First-principles data

Within SevenNet-0+D3(BJ) (machine-learned potential), LaSi2TaO8 in No. 119 (under 2.5 GPa) is found to have a volume per atom of 11.7 Å³/atom.
Within PET-MAD-S 1.6 (machine-learned potential), MgSeO4 (magnesium selenate) in No. 63 (-1.5% biaxial strain parallel to (001)) is found to have a volume per atom of 11.9 Å³/atom.
Within PBE, DyNiAl4 in Cmcm is found to have a volume per atom of 17.2 Å³/atom.
In the lab, Fe2O3 (C2/c) shows a volume of 10.07 Å³/atom (293 K, diffraction). Fe2O3 in R-3c was studied in MACE-MPA-0 (machine-learned potential), where its volume per atom equals 10.9 Å³/atom.